First-principles data

## NbNS (space group P3m1)
r2SCAN+rVV10 results
volume: 16.5 Å³ per atom

## magnesium telluride MgTe (space group F-43m, cubic)
r²SCAN results
volume: 33.8 Å³ per atom
experimental value: MgTe (P63mc): volume = 33.00 Å³/atom (diffraction)

## barium actinium copper oxide BaAcCu2O5 (space group P4/mmm, tetragonal)
r²SCAN results
volume: 13.9 Å³ per atom

## iron cobalt silicide Fe2CoSi (space group P-43m, cubic)
r²SCAN results
volume: 10.9 Å³ per atom

## C3FTl (space group P-3m1, trigonal)
r2SCAN+rVV10 results
volume: 15.9 Å³ per atom

## V3Ni3Sb2Te (space group P3m1)
r²SCAN results
volume: 17.1 Å³ per atom

## copper manganese vanadium sulfide Cu2MnVS4 (space group P-42m, tetragonal)
r²SCAN results
volume: 20.6 Å³ per atom

## Na2RaSb2 (space group I4/mmm)
r2SCAN+rVV10 results
volume: 33.4 Å³ per atom

## TlAgI2 (space group I4/mcm)
HSE06+D3 results
volume: 31.6 Å³ per atom
experimental value: volume = 33.30 Å³/atom (diffraction)

## iridium indium silicide Ir3In3Si4 (space group Im-3m, cubic)
PBE results
volume: 17.8 Å³ per atom

## AcBiOTe2 (space group R-3m, rhombohedral)
r2SCAN+rVV10 results
volume: 30.0 Å³ per atom

## LaAu2 intermetallic (space group P-62m, hexagonal), non-spin-polarized
r²SCAN results
volume: 23.8 Å³ per atom

## BC2N2Sc (space group R-3m, rhombohedral)
r²SCAN results
volume: 12.4 Å³ per atom

## B2CuPS6 (space group C2, monoclinic)
HSEsol results
volume: 16.2 Å³ per atom

## praseodymium copper germanide PrCu2Ge2 (space group I4/mmm, tetragonal)
PBE results
volume: 18.1 Å³ per atom

## BaPd3Pb2 intermetallic (space group Pmmn, orthorhombic)
r²SCAN results
volume: 24.0 Å³ per atom

## lithium cadmium aluminum sulfide LiCd2AlS4 (space group Pm, monoclinic)
HSEsol results
volume: 22.2 Å³ per atom

## TiNiGa (space group P63/mmc)
r²SCAN results
volume: 13.6 Å³ per atom
experimental value: TiNiGa (P-62m): volume = 14.08 Å³/atom (diffraction)

## HNaO (space group R3m, rhombohedral)
r2SCAN+rVV10 results
volume: 9.7 Å³ per atom
experimental value: HNaO (P21/m): volume = 10.98 Å³/atom (diffraction)

## bismuth iridium telluride BiIrTe (space group P213, cubic)
PBE results
volume: 24.1 Å³ per atom

## lanthanum indium germanide La2InGe2 (space group P4/mbm, tetragonal)
r²SCAN results
volume: 26.6 Å³ per atom

## Zr6VPb intermetallic (space group Pm-3, cubic)
PBE results
volume: 22.1 Å³ per atom

## B32O27S14 (space group P1)
r2SCAN+rVV10 results
volume: 11.4 Å³ per atom

## Ag2HgPo4Si (space group I-4, tetragonal)
r2SCAN+rVV10 results
volume: 34.3 Å³ per atom

## iron cobalt silicide FeCoSi (space group Pnma, orthorhombic)
r²SCAN results
volume: 11.0 Å³ per atom

## CoIKO6 (space group C2/c, monoclinic)
r2SCAN+U results
volume: 14.4 Å³ per atom

## vanadium iron arsenide VFeAs2 (space group Pmc21, orthorhombic)
r²SCAN results
volume: 15.5 Å³ per atom

## Br2Mn7O6 (space group P-4m2, tetragonal)
r2SCAN+U results
volume: 16.2 Å³ per atom

## KPb3Se4 (space group Pm-3m)
r²SCAN results
volume: 29.1 Å³ per atom

## rhombohedral AsF6K
PBE0 results
volume: 15.1 Å³ per atom
experimental value: volume = 14.17 Å³/atom (291 K, diffraction)

## sodium copper beryllium phosphide Na2CuBe3P3 (space group Imm2, orthorhombic)
r2SCAN+rVV10 results
volume: 14.6 Å³ per atom

## potassium titanium selenide KTiSe2 (space group R-3m, rhombohedral)
PBEsol results
volume: 23.0 Å³ per atom